Q: What does vdW-DF2 give for a 2D sheet of WTe2 [Pmn2_1] (1L nanosheet)?
A: The vacuum work function is 4.6 eV.
Measurements on WTe2 (Pmn21) find a work function of 4.9 eV ((001) face, laser ARPES).

Q: What does vdW-DF2 give for a 2D sheet of HfNI?
A: The IP is 5.1 eV.

Task: estimate the GGA-PBEsol result for In3AsSb2 [I-4m2].
Answer: formation energy -0.1 eV/atom

Task: estimate the DFT-LDA result for GeSb2S2Te2 [R3m].
Answer: C44 41.35 GPa and ν (Hill average) 0.252

Task: estimate the MACE-MPA-0 (machine-learned potential) result for SnPbO2 [Pmma] (remark: doubtful: it includes the strain energy of another functional's geometry).
Answer: formation energy -1.3 eV/atom

Q: What does HSE give for Al4GaInN6 [Cm]?
A: The calculated widest band gap in the vicinity of the Fermi level is 3.538 eV and the calculated gap between the highest occupied and lowest unoccupied levels is 3.538 eV.

Q: What does GGA-PBEsol give for fcc Co(111) surface (12.0 Å thick)?
A: The specific surface energy is 2.5 J/m2.
In experiments on Co (Fm-3m), the mean surface energy is 2.282 J/m² (high temperature, near melting point).

Task: estimate the HSE06@PBE result for HfSn2SiO8 [Cmmm].
Answer: calculated widest band gap in the vicinity of the Fermi level 4.075 eV and calculated gap between the highest occupied and lowest unoccupied levels 4.075 eV

Q: What does GGA-PBE give for Pb4SnS5 [R-3m]?
A: The a is 4.226 Å, the lattice parameter c is 51.75 Å, the ρ_calc is 6.894 g/cm³, the nearest-neighbor distance averaged over all atoms is 2.981 Å and the shortest interatomic distance d_min is 2.942 Å.

Q: What does DFT-LDA give for rutile HfO2(001) surface (9.6 Å thick) (remark: doubtful: it includes the strain energy of another functional's geometry)?
A: The specific surface energy is 2.1 J/m2.

Q: What does GGA-PBEsol give for the (001) surface of CrB [Cmcm] (5.8 Å film)?
A: The vacuum work function is 4.9 eV.
Experimentally, CrB (Cmcm) has a work function of 3.03 eV (298 K).

Task: estimate the r²SCAN result for ZrGe2SiO8 [Pm].
Answer: a 4.464 Å, length of lattice vector b 2.924 Å, lattice parameter c 9.018 Å, ρ_calc 5.539 g/cm³, nearest-neighbor distance averaged over all atoms 1.869 Å and average distance d_avg from Zr to the 6 nearest atoms 2.066 Å